At the r²SCAN+rVV10 level, orthorhombic MgZr2N [Cmcm] shows a calculated band-gap energy of 0.00 eV.
At the r²SCAN+rVV10 level, Rb2PtI6 [Fm-3m] shows a mean atomic volume of 38.8 A^3/atom. As measured, Rb2PtI6 (Fm-3m) has a volume of 39.20 Å³/atom (diffraction).
At the r²SCAN+rVV10 level, rhombohedral RbCo2O3(TeO3) [R3] (remark: the magnetic order is undecided) shows a maximum local magnetic moment of 2.77 μB, a J_s of 0.00 T and a ferromagnetic stabilization energy relative to the lowest competing magnetic order of 0.0 meV per magnetic atom.
According to r²SCAN+U, MnV2O6 [C2/m] has a ρ_calc of 2.49 g cm⁻³ and a ΔE vs. competing phases of 58 meV per atom.
At the r²SCANh level, Na6Ni3Sn7O20 [P-1] shows a net magnetization of 0.06 μB/atom.
At the PBE level, tetragonal Ag2SmO4 [I41/a] shows a ρ_calc of 7.61 g cm⁻³, a ΔE vs. competing phases of -8 meV per atom and a total density of states (TDOS) at E_F of 0.64 per eV per atom.
At the r²SCAN+rVV10 level, KNaCl2 [R-3m] shows a ΔE_f of -2.20 eV atom⁻¹.
According to r²SCAN+rVV10, monoclinic K2HgBr4 [P21/m] has a mean atomic volume of 33.9 A^3/atom.